compound; space group; method; remark; cell volume per atom [Å³ per atom]; expt.
CdPbP2; I-42d; PET-MAD-S 1.6 (machine-learned potential); -; 27.0; -
Pt3Si; I4/mcm; r2SCAN meta-GGA; -; 14.7; -
SrNbO3; I4/mcm; r2SCAN meta-GGA; -; 13.1; SrNbO3 (Pnma): volume = 13.07 Å³/atom (diffraction)
Ag3Pt2Cu3; C2/m; EAM (force field); -; 14.3; -
Ag3Co3Al2; Pm; GGA-PBEsol; -; 13.7; -
CoRuAg3Cu3; P2/m; r2SCAN meta-GGA; doubtful; 14.0; -
BaGdO2; R-3m; GGA-PBEsol; -; 16.8; -
Rb2P2MnS6; P2_1/c; r2SCAN meta-GGA; -; 26.3; volume = 25.81 Å³/atom (293 K, diffraction)
TaAlCo2Cu2; Imm2; r2SCAN meta-GGA; -; 12.4; -
ordered Zr0.5Ti0.5O2; Cm; rigid-ion Morse (force field); -; 13.7; -
tetragonal silicon disulfide; I-42d; vdW-DF3-opt2; -; 21.5; volume = 21.34 Å³/atom (diffraction)
MgAl2Nb6C3; Cm; PET-OMAD-S (machine-learned potential); -; 14.7; -